{"formula": "KAg2PS4", "sg": "I-42m", "xc": "GGA-PBE", "cell volume per atom [Å^3/atom]": 23.4, "measured": "volume = 22.56 Å³/atom (diffraction)"}
{"formula": "Si2CGe", "sg": "P-4m2", "xc": "GGA-PBE", "D(E) averaged from about 0.2 eV below to about 0.2 eV above EF [states/eV per atom]": 0.200}
{"formula": "Li2PbSn", "sg": "P4/mmm", "case": "+1.5% uniaxial strain along [110]", "xc": "GGA-PBE", "cell volume per atom [Å^3/atom]": 21.8}
{"formula": "GaSc3N4", "sg": "Cmmm", "xc": "GGA-PBE", "cell volume per atom [Å^3/atom]": 11.1}
{"formula": "Cd6S5Se", "sg": "P-3m1", "xc": "PET-OMAD-S (machine-learned potential)", "polycrystalline shear modulus in the Voigt-Reuss-Hill approximation [GPa]": 34.48, "Young's modulus (Voigt–Reuss–Hill average) [GPa]": 89.83, "elastic stiffness constant C11 [GPa]": 120.1, "elastic stiffness constant C12 [GPa]": 51.82, "elastic stiffness constant C13 [GPa]": 55.56, "elastic stiffness constant C33 [GPa]": 115.9}
{"formula": "LaB6", "sg": "Pm-3m", "xc": "SCAN", "cell volume per atom [Å^3/atom]": 10.2, "measured": "volume = 10.26 Å³/atom (diffraction)"}
{"formula": "Ti2VCu3", "sg": "P3m1", "case": "at 2 GPa", "xc": "rev-vdW-DF2", "D(E) averaged from about 0.2 eV below to about 0.2 eV above EF [states/eV per atom]": 0.867}
{"formula": "LiBiHfPbO6", "sg": "F-43m", "case": "at 9 GPa", "xc": "GGA-PBEsol", "cell volume per atom [Å^3/atom]": 13.3}
{"formula": "SiC", "sg": "Imm2", "xc": "r²SCAN", "theoretical VBM–CBM gap [eV]": 0.00, "measured": "SiC (α, P63mc): band gap = 3.0 eV (300 K)"}
{"formula": "Y2SeTe2", "sg": "P-6m2", "xc": "GGA-PBE", "elastic stiffness constant C13 [GPa]": 10.51, "elastic stiffness constant C33 [GPa]": 112.4, "elastic stiffness constant C44 [GPa]": 10.16, "Poisson's ratio νH in the Hill approximation": 0.362, "longitudinal wave velocity of the polycrystalline aggregate [km s⁻¹]": 3.640, "polycrystalline shear wave velocity [km s⁻¹]": 1.692}
{"formula": "nickelous oxide", "case": "two-dimensional structure, on the lattice of SnO", "xc": "LDA", "D(E) averaged from about 0.2 eV below to about 0.2 eV above EF [states/eV per atom]": 1.031, "spin polarisation in the vicinity of the Fermi level [%]": 23.27, "largest on-site spin moment [μB]": 0.121}
{"formula": "tetragonal tungsten silicide", "xc": "GGA-PBE", "cell volume per atom [Å^3/atom]": 13.7, "measured": "volume = 13.48 Å³/atom (diffraction)"}
{"formula": "Pt3CdSe4", "case": "two-dimensional structure", "xc": "GGA-PBE", "remark": "doubtful", "electron affinity (EA) [eV]": 5.15}
{"formula": "AuBe5-type LuCu5", "case": "-2% biaxial strain in the (001) plane", "xc": "GGA-PBEsol", "theoretical VBM–CBM gap [eV]": 0.00}
{"formula": "ScInAlN3", "sg": "P3m1", "xc": "LDA", "E_form [eV atom⁻¹]": -1.22}
{"formula": "YSc4In2N7", "sg": "R3m", "case": "-2% biaxial strain in the (11-20) plane", "xc": "GGA-PBEsol", "cell volume per atom [Å^3/atom]": 11.7}
{"formula": "copper cobaltite", "sg": "Fd-3m", "case": "+1.6% biaxial strain in the (001) plane, other dimensions held", "xc": "GGA-PBE", "average distance from each atom to its closest neighbor [Å]": 1.939, "minimum first-shell coordination distance d_min of O [Å]": 1.929, "maximum first-shell bond length around oxygen [Å]": 1.999}
{"formula": "titanium orthosilicate", "sg": "P-3m1", "xc": "WC", "theoretical VBM–CBM gap [eV]": 3.28}
{"formula": "LiScS2", "sg": "R-3m", "xc": "GGA-PBE", "B0 [GPa]": 55}
{"formula": "FeAuNi2", "sg": "Pmma", "xc": "r²SCAN+rVV10", "net spin moment [μB per atom]": 1.18}
{"formula": "Sr2HgH6", "sg": "I4/mmm", "xc": "AM05", "remark": "doubtful: it includes the strain energy of another functional's geometry", "E_form [eV atom⁻¹]": -0.22}
{"formula": "hcp Cu", "sg": "P63/mmc", "xc": "r²SCAN", "cell volume per atom [Å^3/atom]": 11.5, "measured": "Cu (Fm-3m): volume = 11.81 Å³/atom (diffraction)"}
{"formula": "CoCu3Al5", "sg": "P2/m", "xc": "GGA-PBEsol", "cell volume per atom [Å^3/atom]": 15.2}
{"formula": "zinc silicon nitride", "sg": "R3m", "xc": "HSE", "theoretical VBM–CBM gap [eV]": 1.84}